Within HSE06 hybrid DFT, Sr2ZrTiO6 (space group No. 25) is found to have a computed lowest direct bandgap of 4.484 eV. tetragonal PbTiO3 (space group P4mm) (-0.75% biaxial strain in the (100) plane) was studied in PBE0, where its computed lowest direct bandgap equals 4.207 eV. Within HSE06 hybrid DFT, Sr3MgNb2O9 (space group P-3m1) is found to have a computed lowest direct bandgap of 4.435 eV. ordered Sr0.5Ca0.5Te (space group No. 123) was studied in GLLB-SC, where its computed lowest direct bandgap equals 3.346 eV. CaFCl (space group P63/mmc) was studied in HSE06@PBE, where its computed lowest direct bandgap equals 7.166 eV. Within HSE06 hybrid DFT, LiZnP (space group F-43m) (on the lattice of LiZnAs) is found to have a computed lowest direct bandgap of 2.268 eV. Within HSE06@PBE, ordered Ga0.25Al0.75N (space group No. 8) is found to have a computed lowest direct bandgap of 4.855 eV. Measurements on Ga0.25Al0.75N (alloy, P63mc) find a band gap of 5.2 eV (film, doped, 295 K, photoluminescence). 8H-zinc(II) sulfide (biaxially strained by +0.8% in the (0001) plane) was studied in DFT-LDA, where its computed lowest direct bandgap equals 2.134 eV. Experimentally, unstrained ZnS (8H, P63mc) has a band gap of 3.83 eV. Within MS2, SnGeSi (space group No. 156) (remark: doubtful: the gap is so narrow that the bands may be crossed or inverted) is found to have a computed lowest direct bandgap of 0.090 eV. Within HSE06 hybrid DFT, 4H-germanium (space group No. 194) (biaxially strained by -2.4% in the (0001) plane) is found to have a computed lowest direct bandgap of 0.529 eV. Ga4Al2P5As (space group No. 8) (biaxially strained by -1% in the (001) plane) was studied in GW (G0W0@PBE), where its computed lowest direct bandgap equals 2.213 eV. Within HSE06 hybrid DFT, orthorhombic barium titanium oxide (biaxially strained by -0.75% in the (010) plane) is found to have a computed lowest direct bandgap of 3.772 eV. Experimentally, unstrained BaTiO3 (tetragonal, P4mm) has a smallest direct gap of 3.13 eV (single crystal, 298 K, from k^2 extrapolation, optical absorption edge). ordered InP0.75As0.25 (space group No. 38) was studied in GGA-PBE (remark: doubtful: the gap is so narrow that the bands may be crossed or inverted), where its computed lowest direct bandgap equals 0.124 eV. chalcopyrite AIS (biaxially strained by -3% in the (110) plane) was studied in r2SCAN+rVV10, where its computed lowest direct bandgap equals 0.799 eV. Measurements on unstrained AgInS2 (tetragonal chalcopyrite, I-42d) find a band gap of 1.87 eV. Within GGA-PBE, HfZrSi2O8 (space group I-4m2) (-3% biaxial strain in the (001) plane) is found to have a computed lowest direct bandgap of 5.652 eV. Within DFT-LDA, Ba3Sn2 (space group P43212) (-1% uniaxial strain along [001]) is found to have a computed lowest direct bandgap of 0.575 eV. wurtzite GaP (space group P63mc) was studied in AM05, where its computed lowest direct bandgap equals 1.342 eV. Measurements on GaP (P63mc) find a band gap of 2.19 eV (nanostructure, film, 10 K, photoluminescence excitation). w-aluminum nitride (ε_[0001] = -1%, uniaxial) was studied in PBE0, where its computed lowest direct bandgap equals 6.267 eV. Measurements on unstrained AlN (2H, P63mc) find a band gap of 6.2 eV (direct). GaBAs2 (space group No. 160) was studied in DFT-LDA, where its computed lowest direct bandgap equals 0.474 eV. Within DFT-LDA, PbSnF4 (lead tetrafluorostannate) (space group No. 20) (biaxially strained by +2% in the (010) plane) is found to have a computed lowest direct bandgap of 3.146 eV. In the lab, unstrained PbSnF4 (fluorite, Fm-3m) shows a band gap of 3.5 eV (quenched to room temperature). ordered MoS0.5Se1.5 (space group No. 156) (biaxially strained by +0.75% in the (0001) plane) was studied in GW (G0W0@PBE), where its computed lowest direct bandgap equals 1.586 eV. ordered Hf0.25Ti0.75O2 (space group No. 21) (at p = 16 GPa) was studied in r2SCAN meta-GGA, where its computed lowest direct bandgap equals 2.568 eV. TiSiC2 (space group No. 156) (in the unit cell of HfSiC2) was studied in PW91, where its computed lowest direct bandgap equals 0.999 eV. NaBeSb (space group No. 194) was studied in WC, where its computed lowest direct bandgap equals 1.581 eV. Within GGA-PBEsol, K3Ta2NbO9 (space group No. 123) (under biaxial strain of +2% in the (110) plane, other dimensions fixed) is found to have a computed lowest direct bandgap of 2.092 eV. Within HSE06@PBE, PbTeO3 (space group P21/m) (+2% uniaxial strain along [010], other dimensions held) is found to have a computed lowest direct bandgap of 3.498 eV. Ba2ZrPbO6 (space group No. 225) was studied in HSE06@PBE, where its computed lowest direct bandgap equals 4.139 eV. BeCd2HgS4 (space group No. 25) was studied in GLLB-SC, where its computed lowest direct bandgap equals 2.075 eV. Within GW (G0W0@PBE), BiTeCl (space group P63mc) (-0.75% uniaxial strain along [0001]) is found to have a computed lowest direct bandgap of 1.804 eV. In the lab, unstrained BiTeCl (polar hexagonal layered, P63mc) shows a band gap of 0.7 eV (optical spectroscopy). 51R-silicon carbide (under biaxial strain of +2% in the (0001) plane, other dimensions fixed) was studied in GFN1-xTB (tight binding), where its computed lowest direct bandgap equals 3.008 eV. Experiment gives unstrained SiC (cubic, F-43m) a smallest direct gap of 6.0 eV (300 K). Ag2CO3 (space group C2/m) (at 7.5 GPa) was studied in GGA-PBE, where its computed lowest direct bandgap equals 0.254 eV. Within HSE06@PBE, CdSn2GeO4 (space group No. 8) is found to have a computed lowest direct bandgap of 1.284 eV.